Calculated properties

[r²SCAN] ScSF in P4/nmm, on the lattice of YSF: calculated band gap = 1.34 eV
[HISS+SOC] chalcopyrite copper gallium sulfide in I-42d: atomic volume = 18.7 Å³ per atom [observed: volume = 18.75 Å³/atom (diffraction)]
[PET-OMat-S (machine-learned potential)] Fe2CoSn intermetallic in F-43m (remark: without LO-TO splitting): ω_max(Γ) = 242 cm-1
[vdW-DF3-opt2] CdHg2ZnS4 (cadmium mercury zinc sulfide) in Amm2 (remark: doubtful: it includes the strain energy of another functional's geometry): E_form = -0.49 eV/atom
[r²SCAN] Ti2GaSb3 (titanium gallium antimonide) in P-4m2: atomic volume = 20.3 Å³ per atom
[HSE06] NaInH4 (sodium indium hydride) in Cmcm: electron effective mass m* = 0.62 mₑ
[SCAN+rVV10] BGaAlP3 in P3m1: E_form = -0.32 eV/atom
[MACE-MPA-0 (machine-learned potential)] K2CdZrO4 (potassium cadmium zirconium oxide) in I-4 (remark: doubtful: it relaxed to a cell whose proportions differ from the given one's by over 8%; without LO-TO splitting): ω_max(Γ) = 689 cm-1
[PBEsol] MgPb2Sn2S5 (magnesium lead tin sulfide) in R3m: atomic volume = 23.3 Å³ per atom
[HSE06] cubic perovskite rubidium calcium chloride: ρ = 2.444 g/cm3, mean nearest-neighbor separation = 2.924 Å, a-axis lattice constant = 5.401 Å, mean Cl-site bond distance (CN = 2) = 2.700 Å
[MACE-MPA-0 (machine-learned potential)] GaZrCN in R3m: wavenumber of the lowest-lying optical phonon at the Brillouin zone centre (negative if imaginary) = 72.88 cm-1
[SevenNet-l3i5 (machine-learned potential)] HfNiC (hafnium nickel carbide) in P-62m: wavenumber of the lowest-lying optical phonon at the Brillouin zone centre (negative if imaginary) = 110.2 cm-1